Calculated properties

MgO (space group R-3m, #166) by MACE-MPA-0 (machine-learned potential) => average volume per atom 9.7 Å3/atom; vs expt.: MgO (Fm-3m): volume 9.34 Å³/atom (diffraction)
MgZnSnO4 (space group Imma), at 3 GPa by PBEsol => average volume per atom 11.5 Å3/atom
Cs2NaScCl6 (space group P4/mmm, #123), at 8 GPa by PBEsol => average volume per atom 23.1 Å3/atom
In2AsP (space group P-4m2) by LDA => average volume per atom 26.0 Å3/atom
Ga7AlP3As5 (space group Cm, #8), +1.5% uniaxial strain along [001] by PBE => average volume per atom 22.8 Å3/atom
LiScO2 (space group P63/mmc, #194) by r2SCAN => average volume per atom 12.5 Å3/atom
Co2In3Si (space group Fd-3m, #227) by PBE => average volume per atom 16.2 Å3/atom
WP (space group P-6m2, #187) by r2SCAN => average volume per atom 14.5 Å3/atom; vs expt.: WP (Pnma): volume 14.39 Å³/atom (diffraction)
ZrSSe (space group P-3m1) by optB88-vdW => average volume per atom 24.5 Å3/atom
Pt4GeSi (space group C2/m, #12), at 6 GPa by PET-OMat-S (machine-learned potential) => average volume per atom 15.9 Å3/atom
anti-K2NiF4-type Sr4Sb2O by PBEsol => average volume per atom 29.8 Å3/atom
NiPtGeSi (space group Pmn21, #31) by PBEsol => average volume per atom 14.1 Å3/atom
In2GaSb2P (space group Cm, #8) by PBE => average volume per atom 30.7 Å3/atom
HfZrO4 (space group P-4m2) by PBE => average volume per atom 11.4 Å3/atom
2H Cu3Al martensite by PBEsol => average volume per atom 12.0 Å3/atom
PdSb2 (space group Pa-3) by PET-MAD-S 1.6 (machine-learned potential) => average volume per atom 23.3 Å3/atom; vs expt.: volume 22.51 Å³/atom (diffraction)